crystal & symmetry & case & functional & remark & result & experiment \\
\hline
SnPbO$_2$S & Amm2 & - & r²SCAN & doubtful & density of states within about 0.2 eV of the Fermi energy 0.039 states/eV per atom & - \\
elemental silicon & Ia$\bar{3}$ & - & SCC-DFTB (tight binding) & - & transverse elastic wave velocity in the polycrystal 4.851 km/s; θ$_D$ from the mean sound velocity 606.3 K & Debye temperature = 517 K (polycrystal, calorimetric, low-temperature heat capacity); Si (Fd-3m): transverse speed of sound = 5.84 km/s (approximate, anisotropic) \\
KLiO & F-43m & - & PW91 & - & mean atomic volume 16.7 Å3/atom & - \\
WMoS6 & Amm2 & +1.5% biaxial strain in the (001) plane & GFN1-xTB (tight binding) & doubtful: it relaxed to a cell whose proportions differ from the given one's by over 8% & calculated electronic band gap 0.00 eV & - \\
AlBN$_2$ & Pmm2 & pressurized to 2 GPa & GLLB-SC & doubtful & directionally averaged hole effective mass (harmonic mean) 1.163 m_e & - \\
ordered Sn$_{0.25}$Si$_{0.75}$O$_2$ & Pmmm & - & GGA-PBEsol & - & electron band mass 0.35 m_e & - \\
ordered Zr$_{0.8}$Hf$_{0.2}$N & R$\bar{3}$m & - & SevenNet-l3i5 (machine-learned potential) & - & ΔE$_f$ -1.74 eV atom⁻¹ & - \\
lithium fluoride & I4/mmm & - & HSE06@PBE & - & calculated smallest direct gap 9.802 eV & LiF (Fm-3m): band gap = 14.2 eV \\
half-Heusler TiPtGe & F-43m & - & GGA-PBE & without LO-TO splitting & highest-frequency Γ mode without LO–TO splitting 236 1/cm & - \\
ordered Cd$_{0.5}$Zn$_{0.5}$S & P3m1 & in the CdZnSe$_2$ lattice & GGA-PBEsol & - & average nearest-neighbour interatomic distance 2.482 Å; mean S-site bond distance (CN = 4) 2.542 Å & - \\
HfSiC$_2$ & P3m1 & - & PET-MAD-S 1.6 (machine-learned potential) & without LO-TO splitting & highest-frequency Γ mode without LO–TO splitting 911 1/cm & - \\
AlIn$_2$AsSb$_2$ & P3m1 & - & r2SCAN+D3(BJ) & - & mean atomic volume 30.4 Å3/atom & - \\